compound; space group; case; theory; remark; computed bandgap energy [eV]; expt.
stannite Cu2CdSnS4; I-42m; -; HISS; -; 1.8; band gap 1.38 eV (tetragonal)
LaAsO4; I4_1/a; at 1.5 GPa; GGA-PBEsol; -; 4.2; -
SiC; P-6m2; +1% uniaxial strain along [11-20]; rev-vdW-DF2; -; 1.5; unstrained SiC (2H, P63mc): band gap 3.2 eV
AgCuAsO4; I-4; -; HISS; doubtful: it relaxed to a cell whose proportions differ from the given one's by over 8%; 3.9; -
ordered TeOI3.5Br0.5; P1; -; HSE06; -; 2.1; -
K2HgTe2; I4/mmm; -; HSEsol; -; 2.1; -
Li3CuAg2At6; P31m; -; rev-vdW-DF2; -; 0.9; -
NbV2B6; P6/mmm; -; WC; -; 0.0; -
tetragonal YOF; P4/nmm; +1.5% shear strain between [110] and [001]; HSE06; -; 6.6; unstrained YOF (R-3m): band gap 7.2 eV (powder)
ordered Ta0.75Nb0.25S2; R-3m; on the lattice of Ta3NbSe8; HSE06+D3(BJ); -; 0.0; -
InAl; P-1; on the lattice of InSn; HISS+SOC; -; 0.0; -
NbMoW; Imma; -; LDA; -; 0.0; -
Al3P2Bi; P-4m2; -; r2SCAN0; -; 1.5; -
YVO4; I41/amd; -1.5% biaxial strain in the (001) plane; TM; -; 3.0; unstrained YVO4 (zircon, I41/amd): band gap 3.8 eV (single crystal, optical absorption and reflectance)
TaSi5C4Ge2; P3m1; -; HSE06; -; 0.0; -
NaCaLuH6; P-6; -1% biaxial strain in the (0001) plane; GGA-PBEsol; -; 2.9; -
alpha-BaHfP2O8; -; +1.5% uniaxial strain along [001]; DD-PBE0+SOC; -; 8.6; -
ordered Sn0.25Ge0.75Se0.5Te0.5; Cm; -; HISS; doubtful: it relaxed to a cell whose proportions differ from the given one's by over 8%; 0.8; -
Mg5NiO6; C2/m; -; r2SCAN+rVV10; -; 3.0; -
γ'-MoC; -; at 8 GPa; HISS; -; 0.0; MoC (phase not stated) at ambient pressure: band gap 0 eV (a metal, no gap)
B-V2O5; C2/c; +4.5% shear strain between [001] and [010]; evGW0@PBEsol; -; 3.1; V2O5 (Pmmn): band gap 2.17 eV (n-type, bulk oxide)
TiNiCuAl; F-43m; -; LDA; -; 0.0; -
Mg3BeTe4; P-43m; -; HSE06; -; 3.3; -
AuBr3; P-1; at 3 GPa; DD-RSH-CAM; -; 1.6; -